First-principles data

At the DFT-PBE level, a neutral vacancy on the Ta sublattice in W2TaN3 (space group P31c, no. 159) (36-atom cell) shows a density of states N(E) averaged over approximately E_F ± 0.4 eV of 0.365 states/eV per atom.

At the DFT-PBEsol level, the CrTi3CN3 (010) surface (space group Cm, no. 8) (7.5 Å film) shows a density of states N(E) averaged over approximately E_F ± 0.2 eV of 0.451 states/eV per atom, a spin polarization around the Fermi energy of -5.06 % and a maximum site-projected spin moment of 1.452 μB.

According to MACE-MPA-0 (machine-learned potential), a neutral Ar interstitial in Mo2TiWS8 (space group P-6m2, no. 187) (36-atom cell, from the pure elements) (remark: doubtful: it includes the strain energy of another functional's geometry) has a formation energy E_f of 2.1 eV.

According to PBE0@PBE, tetragonal lanthanum orthoniobate has a theoretical electronic band gap of 6.9 eV. When LaNbO4 (monoclinic fergusonite, C2/c) is measured, the band gap is 4.35 eV (powder, UV-vis diffuse reflectance).

According to DFT-PBEsol, the NiAs-type manganese monoantimonide (10-10) surface (space group P63/mmc, no. 194) (10.6 Å film) (remark: doubtful: it includes the strain energy of another functional's geometry) has a surface energy of 1.1 J m-2.

At the rev-vdW-DF2 level, TlSbO2 (space group P4mm, no. 99) (under -2.25% of biaxial strain in the (001) plane (on the ordered crystal's own axes)) shows a lattice parameter a of 3.715 angstrom and a c lattice constant of 5.396 angstrom.

According to DFT-PBE, a neutral Li interstitial in CuPt-type In0.5Ga0.5P (28-atom cell, from the pure elements) has a formation energy E_f of 0.1 eV.

At the PW91 level, Si2CGe (space group R3m) shows a density of states N(E) averaged over approximately E_F ± 0.4 eV of 0.267 states/eV per atom.

At the PET-OMAD-S (machine-learned potential) level, a neutral In interstitial in In3SbBi2 (space group Pmm2) (24-atom cell, from the pure elements) shows a formation energy E_f of 0.8 eV.

At the DFT-r2SCAN level, the (110) facet of gallium(III) antimonide (GaSb) (4.4 Å film) shows a mean nearest-neighbour distance of 2.608 angstrom, a film thickness measured between the outermost atomic centers of 2.743 angstrom and a minimum nearest-neighbour distance of 2.608 angstrom.

At the B3LYP level, N incorporated on the O sublattice (next to 1 Cd and 3 Zn) in ordered Cd0.5Zn0.5O (space group P3m1, no. 156) (25% N) (remark: doubtful) shows a total magnetic moment per cell of 0.360 μB and a maximum site-projected spin moment of 0.201 μB.

At the DFT-r2SCAN level, Ga2Nb3 (space group P4/mbm, no. 127) shows a density of states N(E) averaged over approximately E_F ± 0.4 eV of 0.391 states/eV per atom.

According to HSE06@PBE, the cubic potassium silicofluoride (110) surface (8.8 Å film) has a theoretical minimum direct band gap of 8.762 eV. When bulk K2SiF6 (Fm-3m) is measured, the optical gap is 9.6 eV (powder, 7.3 K, exciton peak in synchrotron VUV luminescence excitation spectrum).

At the DFT-r2SCAN level, a neutral vacancy on the Ti sublattice (site 1 of 2) in ordered Hf0.25Zr0.25Ti0.5O2 (space group I-4, no. 82) (24-atom cell, from the pure elements) (remark: doubtful: it includes the strain energy of another functional's geometry) shows a formation energy E_f of 15.7 eV.

According to DFT (LDA), a neutral vacancy on the O sublattice (site 2 of 2) in ordered Hf0.5Zr0.5SiO4 (space group I-4m2, no. 119) (36-atom cell, from the pure elements) (remark: doubtful) has a formation energy E_f of 6.3 eV.

According to HSE06@PBE, the (110) facet of boron nitride (BN) (space group F-43m, no. 216) (7.6 Å film) has an E_vac − E_VBM of 7.5 eV.

According to MACE-MPA-0 (machine-learned potential), a neutral vacancy on the Mg sublattice in orthorhombic lithium magnesium nitride (24-atom cell, from the pure elements) has a formation energy E_f of 3.0 eV.

According to DFT-PBEsol, a neutral vacancy on the C sublattice in tin monocarbide (SnC) (space group I-4m2, no. 119) (under -1.5% of biaxial strain in the (001) plane, 32-atom cell, Sn-rich) has a formation energy E_f of 2.0 eV.

According to DFT-r2SCAN, beta-disodium disulfide has a theoretical maximum bandgap in the neighbourhood of the Fermi energy of 1.652 eV and a theoretical E_gap (HOMO-LUMO) of 1.652 eV.

According to DFT-PBE, the (11-20) surface of KSbO3 (space group R-3) (11.0 Å film) has an E_vac − E_VBM of 6.3 eV.

At the DFT-PBE level, FeI2 (space group P-3m1) (remark: not the ground state) shows a density of states N(E) averaged over approximately E_F ± 0.2 eV of 1.028 states/eV per atom, an average band velocity magnitude at E_F of 1.088 10⁵ m/s, a spin polarization around the Fermi energy of -99.80 % and a maximum site-projected spin moment of 3.435 μB. Measurements on it find an ordered moment of 3.7 μB (CdI2 type, for Fe).

According to r2SCAN+D3(BJ)-ATM, a neutral vacancy on the O sublattice (next to 1 Ti and 2 Zr) in ordered Hf0.25Ti0.25Zr0.5O2 (space group C222, no. 21) (36-atom cell, from the pure elements) (remark: doubtful: it includes the strain energy of another functional's geometry) has a formation energy E_f of 6.3 eV.

At the DFT-PBE level, a neutral Cs vacancy in Cs2O (space group R-3m) (36-atom cell) shows an average nearest-neighbor outward relaxation at the defect site of 0.386 angstrom and a maximum atomic displacement in the host lattice of 0.419 angstrom.

At the DFT-PBEsol level, the Ga3Ti (111) surface (space group Pm-3m, no. 221) (11.4 Å film) shows a work function Φ of 4.3 eV.

At the DFT-PBE level, a neutral Ni-on-Si antisite defect in Ni2ScSi2 (space group I4/mmm, no. 139) (25-atom cell) shows an average nearest-neighbor outward relaxation at the defect site of -0.001 angstrom and a maximum atomic displacement in the host lattice of 0.040 angstrom.

According to DFT (LDA), Br substituting for S (3-fold site) in Mo6SnS8 (space group R-3) (1 in 16) (remark: doubtful: it includes the strain energy of another functional's geometry) has a substitutional energy of 0.3 eV.

According to DFT-PBEsol, B4N3As (space group P3m1, no. 156) has a density of states N(E) averaged over approximately E_F ± 0.4 eV of 0.153 states/eV per atom.

According to DFT-PBEsol, the TaTiGeSi3 (100) surface (space group C2, no. 5) (8.4 Å film) has a surface energy of 2.1 J m-2.

According to PET-MAD-S 1.6+D3(BJ) (machine-learned potential), a sheet of HfZrSe4 (space group C2/m) (1 layer) has a formation energy per atom of -1.5 eV per atom.

At the HSE06@PBE level, a sheet of HfSSe (space group P3m1, no. 156) (5 layers) shows an electron affinity of 4.7 eV.

At the HSE03 level, a sheet of GeS shows an electron affinity of 3.2 eV.

According to DFT-PBEsol, a neutral B-on-P antisite defect in GaBPAs (space group R3m, no. 160) (28-atom cell) has a density of states N(E) averaged over approximately E_F ± 0.4 eV of 0.148 states/eV per atom.